Calculated properties

Compound & Space group & System & lab value & Functional & Result \\
\hline
chalcopyrite copper aluminium ditelluride & - & -1.2% [110] uniaxial strain & unstrained CuAlTe2 (chalcopyrite, I-42d): a = 6.023, c = 11.923 Å (300 K, X-ray powder diffraction), density 5.5 g/cm³ & PBE & cell length a 6.055 angstrom; c 12.19 angstrom; ρ_calc 5.140 g/cc; mean distance to the closest neighbouring atom 2.609 angstrom; shortest center-to-vertex distance in the Al coordination polyhedron 2.656 angstrom; maximum distance from Al to its first-shell neighbors 2.663 angstrom \\
vysotskite (palladium monosulfide) & - & - & a = 6.429, c = 6.608 Å (diffraction), density 6.6 g/cm³ (tetragonal, 298.15 K) & r2SCAN & cell length a 6.473 angstrom; c 6.634 angstrom; ρ_calc 6.618 g/cc; mean distance to the closest neighbouring atom 2.335 angstrom; shortest center-to-vertex distance in the S coordination polyhedron 2.326 angstrom; maximum distance from S to its first-shell neighbors 2.362 angstrom \\
TiPS3 & - & two-dimensional crystal & - & PBEsol & cell length a 5.855 angstrom; mean distance to the closest neighbouring atom 2.144 angstrom; distance between the outermost atomic planes 3.133 angstrom \\
ZrNCl (zirconium chloronitride) & No. 166 & - & - & LDA & hole effective mass m_h* harmonically averaged over directions 0.874 m0 \\